DFT results

ZrTaPtZn (space group P4mm, tetragonal) was studied in PBEsol, where its volume equals 17.0 Å³ per atom.

palladium disulfide (space group Pa-3, cubic) (fixed PdSe2 cell) was studied in PBE, where its mean nearest-neighbour (NN) spacing equals 2.268 Å and its avg. NN distance at the S site (4 neighbors) equals 2.522 Å.

W2MoSi6 (space group C222, orthorhombic) (at a pressure of 16 GPa) was studied in HSE06, where its calculated band-gap energy equals 0.33 eV.

Cd2SeTe (space group P3m1, trigonal) (+3% (0001) biaxial strain) was studied in PBEsol, where its length of lattice vector a equals 4.566 Å, its unit-cell parameter c equals 7.075 Å, its ρ_calc equals 5.607 g/cc, its mean nearest-neighbour (NN) spacing equals 2.701 Å, its d_min(Se–first shell) equals 2.642 Å and its longest Se bond length in the first coordination shell equals 2.723 Å.

Within PBE+U, BaVGe3O9 (space group P-6c2, hexagonal) is found to have a formation energy from the elements of -2.42 eV per atom.

hafnium (space group Fm-3m, cubic) was studied in WC, where its bulk elastic modulus equals 110 GPa. In the lab, Hf (P63/mmc) shows a bulk modulus of 108.5 GPa (polycrystal average from elastic constants).

zirconium diselenide (space group Fm-3m, cubic) was studied in PBEsol, where its Fermi-surface average of vF equals 3.434 10⁵ m/s.

Within LDA, rocksalt tin monoselenide (remark: doubtful) is found to have a θD from the mean sound velocity of 266.3 K. When SnSe (orthorhombic Pnma) is measured, the Debye temperature is 206 K (single crystal, calorimetric, heat capacity).